Calculations on MoSiC₂ [R3m, #160] (-2.4% biaxial strain in the (10-10) plane) with PET-MAD-S 1.6 (machine-learned potential) yield an atomic volume of 11.2 Å³/atom.
With rSCAN, we obtain for an ultrathin sheet of NbIrS₄ (on the lattice of TaNbS4) a conduction band minimum below the vacuum level of 5.00 eV.
With GW (G0W0 from PBE), we obtain for rock salt PbS a calculated minimum direct band gap of 0.672 eV. As measured, PbS (Fm-3m) has a smallest direct gap of 0.41 eV (rocksalt, 300 K).
With PBE, we obtain for WN [P6̄m2, #187] (on the lattice of TaN) a bulk modulus of 292 GPa. When unstrained WN (P-6m2) is measured, the bulk modulus is 342 GPa (powder, hydrostatic volume compression).
Calculations on InGa2AlO6 [Cm] (at 3 GPa) with PBE yield a cell length a of 12.30 angstrom, a b-axis lattice constant of 3.111 angstrom, a cell length c of 6.082 angstrom, a volumetric mass density of 5.549 g/cm^3, a mean distance to the closest neighbouring atom of 1.889 angstrom and a minimum distance from O to its nearest neighbors of 1.832 angstrom.
With LDA, we obtain for GeSi2N4 [Pm] (-3.6% biaxial strain in the (100) plane) (remark: doubtful) a hole effective mass (harmonic mean over directions) of 3.175 m₀ and a strain energy per atom of 40.03 meV atom⁻¹.
Calculations on 19H-SiC with PBE yield a formation energy of -0.27 eV atom⁻¹. Measurements on SiC (cubic, beta, F-43m) find a formation enthalpy of -65.3 kJ/mol (298.15 K).
Calculations on TiO₂ [C222₁, #20] with HSEsol yield a calculated band gap of 4.80 eV. Experiment gives TiO2 (tetragonal) a band gap of 3.05 eV.
Calculations on Sr2HfTiO6 [P4/mmm] with r2SCAN (remark: doubtful) yield a hole effective mass (harmonic mean over directions) of 1.259 m₀.
With PBE, we obtain for Zn₃MgO₄ [R3m, #160] (-1% biaxial strain in the (10-10) plane) an atomic volume of 12.2 Å³/atom.
With MS2, we obtain for Nb₂CN [Cmmm, #65] a DOS within ~0.4 eV of EF of 0.382 states/eV per atom.
Calculations on Al₂Ti [Fm3̄m, #225] with PBEsol (remark: doubtful) yield a DOS within ~0.2 eV of EF of 0.643 states/eV per atom.
With PBE, we obtain for an ultrathin sheet of SnO (+3% biaxial strain in its plane) a mean distance to the closest neighbouring atom of 2.287 angstrom, an out-of-plane distance between the outermost atoms of 2.281 angstrom, a minimum distance from O to its nearest neighbors of 2.287 angstrom and a largest O–ligand distance in the first coordination shell of 2.287 angstrom.
Calculations on AgPd2AuIn2 [P3m1] (+1.6% biaxial strain in the (11-20) plane, other dimensions held) with PET-OMAD-S (machine-learned potential) yield a strain energy per atom of 7.343 meV atom⁻¹ and a direction-averaged in-plane stress σip (positive for tension) of 4.107 GPa.
Calculations on InSc₂N₃ [Immm, #71] (-2.4% biaxial strain in the (001) plane) with PBE yield a calculated band gap of 0.96 eV.
Calculations on NaO₄I [I4₁/a, #88] (-1.2% uniaxial strain along [110]) with LDA yield an atomic volume of 12.7 Å³/atom. In the lab, unstrained NaO4I (I41/a) shows a volume of 14.18 Å³/atom (diffraction).
Calculations on Ga3InO6 [R3] with revPBE yield a calculated minimum direct band gap of 1.744 eV. In the lab, In0.5Ga1.5O3 (alloy, monoclinic beta-Ga2O3 type (dominant), C2/m) shows a band gap of 4.55 eV (film).
With PET-OMAD-S (machine-learned potential), we obtain for VTaLi₂O₆ [R3, #146] an atomic volume of 9.9 Å³/atom.
Calculations on HgRu₃C [Pm3̄m, #221] (-3% uniaxial strain along [110], other dimensions held) with rev-vdW-DF2 yield a DOS within ~0.2 eV of EF of 1.303 states/eV per atom, a strain energy per atom of 16.54 meV atom⁻¹ and a uniaxial stress (tension positive) of -13.47 GPa.
Calculations on AlGaIn₂N₄ [Cm, #8] with PET-OMat-S+D3(BJ) (machine-learned potential) yield an atomic volume of 13.3 Å³/atom.
Calculations on T2-V₅B₂Si (-0.8% biaxial strain in the (100) plane) with LDA yield a DOS within ~0.4 eV of EF of 0.487 states/eV per atom.
With rigid-ion Morse (force field), we obtain for cubic SrSnO3 [Pm-3m] an atomic volume of 13.5 Å³/atom. Measurements on SrSnO3 (Pnma) find a volume of 13.13 Å³/atom (diffraction).
Calculations on CoGe [Pm-3m] with PBEsol yield a bulk modulus of 177 GPa.
With LDA, we obtain for MnS [R3̄m, #166] (-1.2% biaxial strain in the (0001) plane) a net spin moment of 0.00 μB/atom.